Calculated properties

Q: What does rSCAN give for orthorhombic Ga3B2As5 (space group Imm2, #44) (remark: doubtful: it includes the strain energy of another functional's geometry)?
A: The formation energy is -0.18 eV/atom.

Q: What does GGA-PBEsol give for cubic HfAuCuIn (space group F-43m, #216) (remark: doubtful)?
A: The mean Fermi velocity is 6.986 10⁵ m/s.

Q: What does rVV10 give for monoclinic SnF4 (space group C2/c, #15)?
A: The volume is 11.7 Å³/atom.
As measured, SnF4 (I4/mmm) has a volume of 13.01 Å³/atom (diffraction).

Task: estimate the r2SCAN+D3(BJ) result for triclinic C9H7As3 (space group P-1, #2).
Answer: formation energy 0.35 eV/atom